Au2BrF (I41md, #109) by r2SCAN+D3(BJ)-ATM → cell volume per atom 22.2 Å3/atom
CuPt-ordered InGaP2, (0001) biaxial strain, ε = -1.5% by MACE-MPA-0 (machine-learned potential) (remark: without LO-TO splitting) → top zone-centre optical mode 345 cm⁻¹; vs experiment: unstrained InGaP2 (alloy, F-43m): highest zone-centre phonon = 372 cm⁻¹ (infrared transmission)
In2ScAlN4 (Cm, #8), -1% uniaxial strain parallel to [100] by WC → hole effective mass (harmonic mean over directions) 1.264 m0, E_strained − E_unstrained 0.693 meV/atom, axial stress under uniaxial loading (tensile positive) -1.610 GPa
rock-salt InN (Fm-3m) by MACE-MPA-0 (machine-learned potential) → cell volume per atom 12.9 Å3/atom; vs experiment: InN (P63mc): volume = 15.39 Å³/atom (diffraction)
MgCdCu4Si2Se8 (Pm, #6), (001) biaxial strain, ε = +2% by PBEsol → lattice parameter a 6.633 Å, b-axis length 8.115 Å, cell length c 6.619 Å, ρ_calc 5.028 g cm⁻³, nearest-neighbor distance averaged over all atoms 2.374 Å, minimum distance from Cd to its nearest neighbors 2.637 Å
Mg3Hg (Pm-3m, #221) by PBE → density of states within about 0.2 eV of the Fermi energy 0.389 states/eV per atom, G_VRH 22.93 GPa, E_Hill 60.13 GPa, elastic constant C11 74.24 GPa, elastic constant C12 42.46 GPa, elastic constant C44 29.32 GPa
SnGe3Te4 (R-3m, #166), (10-10) biaxial strain, ε = +0.8% by PET-OMat-S (machine-learned potential) → E_strained − E_unstrained 0.932 meV/atom, average in-plane stress (σ_xx + σ_yy)/2 (tensile > 0) 0.604 GPa
CdCO3 (R-3c), on the lattice of ZnCO3 by HSE06@PBE → theoretical band-gap energy 5.54 eV
EuRu2CP (Cmcm, #63) by PBE+U → cell volume per atom 15.4 Å3/atom
SnSi3 (R3m, #160) by PBEsol0 → theoretical band-gap energy 1.20 eV
SnWO5 (Pmn21, #31) by PBE0@PBE → theoretical band-gap energy 3.19 eV
PbSnHfTiO6 (F-43m, #216), at 3 gigapascals by PBEsol → lattice parameter a 7.984 Å, ρ_calc 8.461 g cm⁻³, nearest-neighbor distance averaged over all atoms 2.127 Å, minimum distance from Ti to its nearest neighbors 1.939 Å, d_max from Ti to its first coordination shell 1.939 Å, volumetric strain -1.544 %
WMoP2I2 (Pmc21, #26), (010) biaxial strain, ε = -3% by rev-vdW-DF2 → density of states within about 0.4 eV of the Fermi energy 0.566 states/eV per atom, E_strained − E_unstrained 20.43 meV/atom, average in-plane stress (σ_xx + σ_yy)/2 (tensile > 0) -5.206 GPa
Zn2PI (R3m, #160) by revPBE → hole effective mass (harmonic mean over directions) 0.251 m0
TaNb3N4 (C2/m) by r²SCAN → theoretical band-gap energy 0.00 eV
Ir2AlSi2 (P-3m1, #164) by PBEsol → cell volume per atom 14.6 Å3/atom
GeSnSe4, two-dimensional structure by PBEsol → ionization potential (IP) 5.73 eV
Mn3Fe5 (Im-3m, #229) by PET-OMat-S (machine-learned potential) → G_VRH 82.76 GPa, E_Hill 219.4 GPa, elastic constant C11 271.2 GPa, elastic constant C12 179.2 GPa, elastic constant C44 122.7 GPa
GeSnS2Se2, sheet by PBE → conduction band minimum below the vacuum level 5.67 eV
buetschliite-type K2MnSe2O6 by PBE+U → largest atomic spin magnetic moment 4.640 μ_B
CrMn3O8 (P63mc, #186) by PBE+U → heat of formation -1.83 eV per atom
SrHgBi (P63/mmc) by PBE → heat of formation -0.53 eV per atom
Ru2PtPdSi8 (R3m, #160), at 6 gigapascals by PBEsol (remark: doubtful: the average over energy may be far from the value at the Fermi level itself, and can even change the other way) → density of states within about 0.4 eV of the Fermi energy 0.335 states/eV per atom
Li2HfWO6 (R3) by PBE → cell volume per atom 11.0 Å3/atom
W2Sn2STe7, two-dimensional structure by LDA (remark: doubtful) → workfunction 4.94 eV
tungsten(IV) sulfide (WS2), two-dimensional structure, in-plane strain: +1%, biaxial by PBEsol (remark: without LO-TO splitting) → top zone-centre optical mode 433 cm⁻¹
Ba2Ti2N3F3 (Cm, #8), +2.4% biaxial strain parallel to (010), zero out-of-plane strain by PBE → nearest-neighbor distance averaged over all atoms 2.114 Å, minimum distance from F to its nearest neighbors 2.091 Å, d_max from F to its first coordination shell 2.144 Å
GeSi2O6 (C222) by PBEsol → lattice parameter a 5.143 Å, b-axis length 9.045 Å, cell length c 5.667 Å, ρ_calc 2.832 g cm⁻³, nearest-neighbor distance averaged over all atoms 1.630 Å, minimum distance from Si to its nearest neighbors 1.615 Å
GeC (R-3m), on the lattice of SiC by PBE → min. optical phonon freq. at Γ (imag. as negative) 126.2 cm⁻¹
TiMoS3Se (P3m1, #156) by GFN1-xTB (tight binding) (remark: doubtful: it relaxed to a cell whose proportions differ from the given one's by over 8%) → cell volume per atom 18.1 Å3/atom
ScTa (P4/mmm, #123) by AM05 → theoretical band-gap energy 0.00 eV
Ba3Cr2O6 (I4/mmm) by PBE+U → lattice parameter a 4.042 Å, cell length c 21.47 Å